First-principles data

## Cd6Mg5HgS6Te6 [P31m]
r²SCAN results
hole mass (harmonic mean over directions): 0.366 m_e
energy of mixing from CdHgSTe and CdMgSTe in the P3m1 structure: 14.59 meV/atom

## CdZnTe2 [R3m], (11-20) surface, 9.0 Å film
PW91 results
electron affinity: 3.74 eV

## Ga3NPAs [P3m1], S substituting for P, 1 in 4
GGA-PBE results
density of states within about 0.4 eV of the Fermi level: 0.086 states/eV per atom

## (0001)-oriented hexagonal niobium disilicide surface, 11.0 Å thick film
GGA-PBE results
mean distance to the nearest neighbour: 2.590 Å
distance between the film's outermost nuclei: 8.894 Å
shortest distance between two atoms: 2.561 Å

## MgCd2Zn3O6, (10-10) slab, approximately 10 Å in thickness, {11-20}-oriented in the parent hexagonal frame, copper in place of the outermost cadmium
GGA-PBE results
ionization potential: 5.84 eV

## ordered Si0.5Ge0.125Sn0.375 [P2]
GGA-PBE results
lattice constant a: 5.916 Å
lattice constant b: 5.977 Å
lattice constant c: 5.934 Å

## CaAlSi, (11-20) slab, about 10 Å thick, orientation given in the ordered crystal's axes, with strontium in place of the outermost calcium
GGA-PBEsol results
work function: 3.73 eV

## CsMgCl3 (cesium magnesium chloride) [R-3m]
PBEsol+D3(BJ) results
computed band gap: 5.16 eV
experiment: CsMgCl3 (P63/mmc): band gap 8.5 eV

## ordered Ge1.5Si1.5N4 [Pm], neutral vacancy on the germanium sublattice (site 2 of 3), pure-element reservoirs, 28-atom supercell
r²SCAN results
defect formation energy: 9.04 eV

## ScInAl2N4 [Pm]
MACE-MPA-0+D3(BJ) (machine-learned potential) results
volume: 12.4 Å³ per atom

## CsRbTeSe4 [Cm]
MS2 results
remark: doubtful: it includes the strain energy of another functional's geometry
energy of formation: -0.70 eV per atom

## PdBiSb [P-1]
GGA-PBE results
density of states within about 0.2 eV of the Fermi level: 0.415 states/eV per atom

## Ba2Sc4HfZrO12 [Pm]
GGA-PBEsol results
mean distance from Hf to its 8 nearest neighbours: 2.248 Å
mean distance from Zr to its 8 nearest neighbours: 2.265 Å

## (010)-oriented Na3AlGeSe surface [Ima2], 6.9 Å thick film
HSE06@PBE results
electron affinity: 1.88 eV

## (110)-oriented CsKSiF6 surface [F-43m], 12.1 Å thick film
PET-MAD-S 1.6 (machine-learned potential) results
surface energy: 0.15 J/m²

## (110)-oriented fluorite-type Al2Cu surface, 8.1 Å thick film
DFT-LDA results
work function: 4.69 eV

## (0001)-oriented hcp silver surface [P63/mmc], 9.6 Å thick film
AM05 results
remark: doubtful: it includes the strain energy of another functional's geometry
surface energy: 0.88 J/m²
experiment: Ag (Fm-3m): mean surface energy 1.14 J/m² (crystal-vapour)

## NaCl (sodium chloride), (110) slab, thickness ≈ 8 Å, Li substituted for the outermost Na
HSE06@PBE results
computed band gap: 5.83 eV

## Hg2Zn3S5 [R3m], (11-20) surface, 7.8 Å film
r²SCAN results
ionization potential: 6.11 eV

## (100)-oriented Ga2AlP3 surface [Imm2], 5.8 Å thick film
PET-OMat-S (machine-learned potential) results
surface energy: 0.84 J/m²

## MgCdAl2In2S8 [Imm2]
PET-OMAD-S (machine-learned potential) results
energy of formation: -0.92 eV per atom

## TiRuO4 [P-421m], neutral Ti-on-Ru antisite, 24-atom cell
WC results
density of states within about 0.4 eV of the Fermi level: 0.431 states/eV per atom

## NaIn [Pm-3m]
GGA-PBE results
density: 4.189 g/cm³
mean distance to the nearest neighbour: 3.286 Å
mean distance from Na to its 8 nearest neighbours: 3.286 Å
mean distance from In to its 8 nearest neighbours: 3.286 Å
experiment: NaIn (B32, Fd-3m): density 4.7 g/cm³

## scotlandite (lead sulfite), lead-site gallium, substituted fraction x = 1/6
r²SCAN results
computed widest gap near the Fermi level: 1.550 eV
computed gap between filled and empty levels: 1.362 eV

## AlVC2 [P63mc]
GGA-PBEsol results
shear modulus (Hill average): 61.44 GPa
Young's modulus (Hill average): 164.1 GPa
elastic constant C11: 293.4 GPa
elastic constant C12: 174.5 GPa
elastic constant C13: 115.4 GPa

## (001)-oriented B1 scandium nitride surface, 13.6 Å thick film
r²SCAN results
computed band gap: 0.34 eV
experiment: bulk ScN (Fm-3m): band gap 0.9 eV

## KLiTe [P4/nmm], lithium-site cobalt, 25% Co doping, +1.5% biaxial strain in the (001) plane
GGA-PBEsol results
lattice constant a: 4.849 Å
lattice constant c: 7.401 Å
mean distance from the doped site to its 4 nearest neighbours: 2.704 Å
change in volume per atom: -1.968 %

## ordered SnS1.5Se0.5 [Pm], two-dimensional structure, number of layers: 2
PBE+D3(BJ) results
electron affinity: 5.43 eV

## FeCoNi [C2/m], (100) surface, 11.9 Å film
DFT-LDA results
surface energy: 2.49 J/m²

## WSTe [R3m], sheet, 2 layers
GGA-PBE results
remark: doubtful
ionization potential: 5.72 eV

## fcc copper
GGA-PBEsol results
density of states within about 0.4 eV of the Fermi level: 0.326 states/eV per atom
shear modulus (Hill average): 59.13 GPa
Young's modulus (Hill average): 158.5 GPa
elastic constant C11: 206.0 GPa
elastic constant C12: 145.6 GPa
elastic constant C44: 92.49 GPa
experiment: shear modulus 45 GPa (approximate), Young's modulus 125 GPa (fcc), C11 170 GPa (fcc, single crystal, 298 K), C12 121 GPa (fcc, single crystal, 298 K), C44 75.4 GPa (at room temperature, by averaging published measurements, on single crystals)

## ordered InSe0.5S0.5 [R3m], two-dimensional structure, number of layers: 3
PBE+D3(BJ) results
remark: doubtful
electron affinity: 5.05 eV